First-principles data

| Formula | Symmetry | System | Theory | Remark | Result | measured |
|---|---|---|---|---|---|---|
| Rb2LiNF6 | Fm-3m | - | DFT-HSE06 | - | theoretical smallest direct gap 4.344 eV | - |
| Ti2Co3Ni2Al3 | P4mm | - | DFT-r2SCAN | - | net magnetic moment 0.30 μB/atom | - |
| Cs2BaO2 | P-1 | - | DFT-r2SCAN | - | mean electron effective mass 0.45 m_e | - |
| Hf2SiPTe2 | P-4m2 | - | DFT-HSE06 | - | theoretical band gap 0.00 eV | - |
| C8H18N2Te4 | C2/m | P = 1 GPa | rev-vdW-DF2 | - | mean electron effective mass 1.45 m_e | - |
| CsPtF6 | R-3m | - | PET-MAD-S 1.6 (machine-learned potential) | without LO-TO splitting | highest zone-center phonon frequency 625 cm-1 | CsPtF6 (R-3): highest zone-centre phonon = 636 cm⁻¹ (Raman) |
| LaPdAl | Pnma | with the lattice vectors of GdPdAl | PBEsol+DMFT | - | largest lasting moment of a d shell in the paramagnet 0.000 μB; largest instantaneous moment of a d shell 0.767 μB; mass enhancement of the quasiparticles 1.004 | - |
| CsGeO6I | P312 | - | MACE-MPA-0 (machine-learned potential) | - | bulk modulus 37 GPa | - |
| Ta3Mn7FeAl | P3m1 | - | AM05 | - | density of states within about 0.4 eV of the Fermi level 1.327 states/eV per atom; spin polarisation near the Fermi level 5.04 %; largest spin moment on one atom 0.889 μB | - |
| Mg2SeTe | P-4m2 | - | PBEsol+D3(BJ) | - | volume 28.6 Å³/atom | - |
| Ba4Sr3MgGe4 | Pm | +0.75% equibiaxial strain in (001) | DFT-r2SCAN | - | energy relative to the unstrained cell 0.467 meV/atom; mean in-plane stress, positive in tension 0.335 GPa | - |
| K2NiF4-type Sr2VO4 | - | - | DFT (LDA) | - | density of states within about 0.2 eV of the Fermi level 0.328 states/eV per atom; spin polarisation near the Fermi level 80.57 %; largest spin moment on one atom 0.679 μB | - |
| Y4InGaN2 | P-6m2 | - | DFT-r2SCAN | - | density of states within about 0.2 eV of the Fermi level 0.504 states/eV per atom; shear modulus (Hill average) 55.12 GPa; Young's modulus (Hill average) 138.1 GPa; elastic constant C11 162.6 GPa; elastic constant C12 56.81 GPa; elastic constant C13 58.99 GPa | - |
| Zr2TiWSi4 | Pm | +2.25% biaxial strain in the (001) plane | DFT (LDA) | - | density of states within about 0.2 eV of the Fermi level 0.614 states/eV per atom | - |
| MgHgCdS3 | P3m1 | - | DFT (LDA) | - | volume 23.7 Å³/atom | - |
| BaSbAs2 | C2/m | P = 1 GPa | SG4 | - | theoretical band gap 0.00 eV | - |
| NaGaSe2 | Ibam | with the lattice vectors of AgGaSe2 | DFT (LDA) | - | mean electron effective mass 0.33 m_e | - |
| TaMo3Se6Te2 | Cm | [100] axis strained uniaxially by -1% | r2SCAN+D3(BJ) | - | density of states within about 0.4 eV of the Fermi level 0.353 states/eV per atom; energy relative to the unstrained cell 0.278 meV/atom; uniaxial stress, positive in tension -0.502 GPa | - |
| Mg2Ge2P3As | C2 | - | DFT-HSE06 | - | volume 22.7 Å³/atom | - |
| BaPd2Ga | R-3m | -0.5% equibiaxial strain in (0001) | DFT-PBEsol | - | theoretical band gap 0.00 eV | - |
| C6H3F5O3Se | P-1 | at 1 GPa | r2SCAN+D3(BJ) | without LO-TO splitting | highest zone-center phonon frequency 3391 cm-1 | - |
| C10H12O8 | P-1 | - | rVV10 | doubtful | mean electron effective mass 5.10 m_e | - |
| CaPb2 | R-3m | - | DFT (LDA) | - | density of states within about 0.2 eV of the Fermi level 0.209 states/eV per atom; mean Fermi velocity 5.186 10⁵ m/s; shear modulus (Hill average) 21.73 GPa; Young's modulus (Hill average) 55.01 GPa; elastic constant C11 61.95 GPa; elastic constant C12 25.91 GPa | - |
| Ni2AlIn | Pmma | shear strain of +3.6% between the [010] and [100] directions | DFT-r2SCAN | - | density of states within about 0.4 eV of the Fermi level 0.437 states/eV per atom; energy relative to the unstrained cell 3.254 meV/atom; shear stress 1.911 GPa | - |
| MgAg2ZrSe4 | I-4 | - | PET-OMat-S (machine-learned potential) | - | lowest optical phonon at the zone centre (negative if imaginary) 26.39 cm⁻¹ | - |
| In3Se | Imm2 | with the lattice vectors of In3Te | HSEsol | - | theoretical band gap 0.00 eV | - |
| HfRuRhIn | P-43m | - | MACE-MPA-0 (machine-learned potential) | - | transverse speed of sound in a polycrystal 2.539 km/s; elastic Debye temperature 329.6 K | - |
| In2GaPBi2 | I-4m2 | - | DFT-PBEsol | - | formation energy 0.02 eV/atom | - |
| FeRuO4 | Imm2 | - | DFT-PBEsol | - | formation energy -1.22 eV/atom | - |
| Pb3P4 | P-43m | - | DFT-PBEsol | - | Poisson's ratio (Hill average) 0.186; longitudinal speed of sound in a polycrystal 2.542 km/s; transverse speed of sound in a polycrystal 1.578 km/s; elastic Debye temperature 175.5 K | - |
| CsNa2VO4 | I-42m | - | optB88-vdW | doubtful | hole mass (harmonic mean over directions) 2.165 m_e | - |
| K2TeBr6 | I4/m | - | DFT-PBEsol | - | theoretical band gap 2.09 eV | K2TeBr6 (P21/c): optical gap = 2.17 eV (optical) |